Computed values

At the r2SCAN meta-GGA level, V2AlC MAX phase (P63/mmc) ((11-20) in-plane biaxial strain of -0.5%) shows an average DOS within approximately ±0.2 eV of the Fermi level of 0.539 states/eV per atom, an E(ε) − E(0) of 0.755 meV atom⁻¹ and a direction-averaged in-plane stress σ_ip (positive for tension) of -2.065 GPa.
According to SCAN, VWPt6 (P-6m2) has an average DOS within approximately ±0.2 eV of the Fermi level of 0.552 states/eV per atom.
According to r2SCAN meta-GGA, Cu2IrAg (Pmmm) has an average DOS within approximately ±0.2 eV of the Fermi level of 0.822 states/eV per atom, a Fermi-surface average of v_F of 3.835 10⁵ m/s, a direction-averaged ω_p of 5.684 eV and a direction-averaged ρλ of 7.611 10⁻¹⁶ Ω m².
According to BEEF-vdW, NbRuC (P3m1) has an average DOS within approximately ±0.2 eV of the Fermi level of 0.791 states/eV per atom, a Fermi-surface average of v_F of 3.679 10⁵ m/s, a direction-averaged ω_p of 4.942 eV, an in-plane Drude plasma frequency of 4.492 eV, a c-axis Drude plasma frequency of 5.737 eV and a direction-averaged ρλ of 8.104 10⁻¹⁶ Ω m².
At the r2SCAN+SOC level, Au5Ni (P4/mmm) (keeping the Pt5Ni lattice) shows an average DOS within approximately ±0.2 eV of the Fermi level of 0.397 states/eV per atom.
At the HSE06 hybrid DFT level, LaAu2In2 (I4/mmm) shows an average DOS within approximately ±0.2 eV of the Fermi level of 0.454 states/eV per atom.
According to r2SCAN meta-GGA, SrRuO3 (I4/mcm) has an average DOS within approximately ±0.2 eV of the Fermi level of 0.253 states/eV per atom, a spin polarization ratio near the Fermi energy of -91.29 % and a maximum spin magnetic moment on a single atom of 1.247 Bohr magnetons. Experimentally, SrRuO3 (Pnma) has an ordered moment of 1.4 μB (for Ru, neutron powder diffraction).
According to HSE03+SOC, V4C2SSe (P-6m2) (keeping the Ti4C2SSe lattice) has an average DOS within approximately ±0.2 eV of the Fermi level of 0.386 states/eV per atom.
At the r2SCAN meta-GGA level, C40 TaSi2 shows an average DOS within approximately ±0.2 eV of the Fermi level of 0.330 states/eV per atom.
According to HSE12, CaCoRuGe2 (I-4m2) has an average DOS within approximately ±0.2 eV of the Fermi level of 0.376 states/eV per atom.
At the DFT-LDA level, Ni5SiAs (P4/mmm) (+1% [001] uniaxial strain, lateral dimensions fixed) shows an average DOS within approximately ±0.2 eV of the Fermi level of 0.569 states/eV per atom.
At the r2SCAN+SOC level, VTe2 (P-3m1) (+2.4% shear strain between [1-100] and [0001]) (remark: doubtful: the cells may be in different spin or electronic states, so their differences needn't come from the stated change) shows an average DOS within approximately ±0.2 eV of the Fermi level of 0.703 states/eV per atom and a maximum spin magnetic moment on a single atom of 1.672 Bohr magnetons.